With DFT (LDA), we obtain for SnGe₅Se₅Te (P3m1) (remark: without LO-TO splitting) a top zone-centre optical mode of 199 1/cm.
Calculations on Sc₂InF₇ (Cmmm) with DFT-HSE06 yield a calculated band gap of 4.86 eV.
Calculations on Mg₂TiTaN₄ (P2/m) with DFT-r2SCAN yield an enthalpy of formation of -1.44 eV atom⁻¹.
Calculations on BaSrY₂Se₆ (Cm) with DFT-PBEsol yield a G_VRH of 13.75 GPa, an E_Hill of 35.80 GPa, a νH of 0.302, a longitudinal acoustic velocity (polycrystalline average) of 3.217 km s⁻¹ and a speed of sound (shear waves, polycrystal) of 1.715 km s⁻¹.
Calculations on Cs₄AuI₂Cl (P2/m) with DFT-HSE06 yield a calculated band gap of 4.04 eV.
With DFT-HSE06, we obtain for Ga₂AlSb₃ (I4̄m2) a calculated band gap of 1.08 eV.
With HISS, we obtain for MgLa₂TiO₆ (C2/m) (-1.2% uniaxial strain along [001]) a calculated band gap of 5.81 eV.
Measurements on H2P2ZrO6 (P-3m1) find a volume of 12.89 Å³/atom (diffraction). Calculations on H₂P₂ZrO₆ (P3̄m1) with r²SCAN+D3(BJ) yield a volume per atom of 12.4 Å3/atom.
Calculations on LuMo₂Si₂ (I4/mmm) with HSEsol (remark: without LO-TO splitting) yield a top zone-centre optical mode of 498 1/cm.
With DFT-HSE06, we obtain for Cu2InGaS4 (I-4) (-0.75% uniaxial strain along [110]) a volume per atom of 20.2 Å3/atom.
Calculations on Hf₂Zr₂O (P3̄m1) with DFT (LDA) yield a calculated band gap of 0.00 eV.
With DFT-r2SCAN, we obtain for hexagonal Laves phase Be₂Mo a N(E) within ~0.4 eV of EF of 0.274 states/eV per atom.
With AM05, we obtain for Sc2ZnAl3 (R-3m) (-0.75% biaxial strain in the (0001) plane) a calculated band gap of 0.00 eV.
Calculations on ZrTiSn₂C₄ (P3m1) with PBEsol+DMFT yield a largest paramagnetic-state d-shell local moment at long times of 0.032 μ_B and a max. instantaneous d moment of 1.447 μ_B.
With DFT-PBEsol, we obtain for dipotassium tellurate (I4/mmm) a softest optical mode frequency at q = 0 (negative if unstable) of 131.0 1/cm, an average electronic part of the relative permittivity of 3.591 and an orientationally averaged refractive index in the long-wavelength limit of 1.895.
Calculations on Hf₂WAl₃ (R3̄m) with DFT-HSE06 yield a N(E) within ~0.2 eV of EF of 0.439 states/eV per atom.
Calculations on Mn3Pb (P63/mmc) with DFT-r2SCAN yield a N(E) within ~0.2 eV of EF of 0.696 states/eV per atom, a spin polarization near EF of -55.35 % and a highest spin magnetic moment among all atomic sites of 4.051 μ_B.
With DFT-PBEsol, we obtain for Rh₂In₃ (P3̄m1) (at 4 GPa) a N(E) within ~0.2 eV of EF of 0.624 states/eV per atom.
With AM05, we obtain for CaYZn4 (F-43m) a N(E) within ~0.2 eV of EF of 0.433 states/eV per atom.
Calculations on Sr₂ThS₄ (Cmmm) with DFT-r2SCAN yield a crystal density of 4.053 g/cm³, an average nearest-neighbour interatomic distance of 2.860 Å, a cell parameter a of 8.556 Å, a b lattice parameter of 12.08 Å, a lattice constant c of 4.244 Å and a Sr-site bond length averaged over the 6 nearest neighbours of 3.027 Å.
Calculations on SrZnO2 (P3121) with DFT-PBEsol yield a single-crystal elastic constant C33 of 131.9 GPa, a single-crystal elastic constant C44 of 32.52 GPa, a highest phonon frequency at q = 0 for the cell used in the calculation of 624.7 1/cm, a νH of 0.362, a longitudinal acoustic velocity (polycrystalline average) of 5.251 km s⁻¹ and a speed of sound (shear waves, polycrystal) of 2.439 km s⁻¹.
Calculations on Al₃GaSb₃P (R3m) with PET-OMat-S (machine-learned potential) yield a volume per atom of 27.6 Å3/atom.
With SevenNet-l3i5 (machine-learned potential), we obtain for Cs₆OTe₂ (Fm3̄m) a volume per atom of 43.5 Å3/atom.
Calculations on AlBNP (P3m1) (-2% uniaxial strain along [1-100]) with DFT-r2SCAN yield a cell parameter a of 3.114 Å, a lattice constant c of 5.316 Å, a crystal density of 3.042 g/cm³, an average nearest-neighbour interatomic distance of 1.762 Å, a shortest bond length from N to its first coordination sphere of 1.607 Å and a longest N bond length in the first coordination shell of 1.607 Å.
Calculations on CdAg6Al (P4/mmm) with PET-MAD-S 1.6 (machine-learned potential) yield a G_VRH of 21.48 GPa, an E_Hill of 59.24 GPa, a single-crystal elastic constant C11 of 117.3 GPa, a single-crystal elastic constant C12 of 52.03 GPa, a single-crystal elastic constant C13 of 76.82 GPa and a single-crystal elastic constant C33 of 89.15 GPa.
With DFT-PBEsol, we obtain for AgZn₂ (P3̄m1) a volume per atom of 15.0 Å3/atom.
Calculations on SrAgBr₆ (P1̄) with DFT-PBEsol yield a cell parameter a of 4.662 Å, a b lattice parameter of 7.552 Å, a lattice constant c of 7.860 Å, a crystal density of 4.080 g/cm³, an average nearest-neighbour interatomic distance of 2.611 Å and an avg. NN distance (Br) of 2.542 Å.
Calculations on Ta2Mo2CN (Imm2) with PET-OMat-S (machine-learned potential) (remark: without LO-TO splitting) yield a top zone-centre optical mode of 640 1/cm.
In experiments on MoO3 (Pnma), the density is 4.7 g/cm³ (rhombic) and a = 13.856, b = 3.698, c = 3.962 Å (diffraction, on the paper's own axes). With DFT-PBEsol, we obtain for α-molybdenum(VI) oxide a crystal density of 4.593 g/cm³, an average nearest-neighbour interatomic distance of 1.893 Å, a cell parameter a of 5.360 Å, a b lattice parameter of 7.413 Å, a lattice constant c of 5.239 Å and a Mo-site bond length averaged over the 6 nearest neighbours of 1.895 Å.
With DFT-HSE06, we obtain for Li₂BiSbTe₄ (P2/m) a calculated band gap of 1.32 eV.
With DFT-HSE06, we obtain for AuGeAs₂ (C2/m) (at 10 GPa) a volume per atom of 18.1 Å3/atom.
With DFT-r2SCAN, we obtain for Sn₂GeSi₅ (P3m1) a softest optical mode frequency at q = 0 (negative if unstable) of 49.57 1/cm, a direction-averaged lattice contribution to the thermal conductivity at 300 K of 41.11 W m⁻¹ K⁻¹, a lattice thermal conductivity κ⊥ (normal to c) at 300 K of 47.96 W m⁻¹ K⁻¹, a phonon thermal conductivity along the c-axis at 300 K of 27.41 W m⁻¹ K⁻¹ and a mean phonon thermal conductivity κph at 300 K, excluding phonon-isotope scattering of 46.53 W m⁻¹ K⁻¹.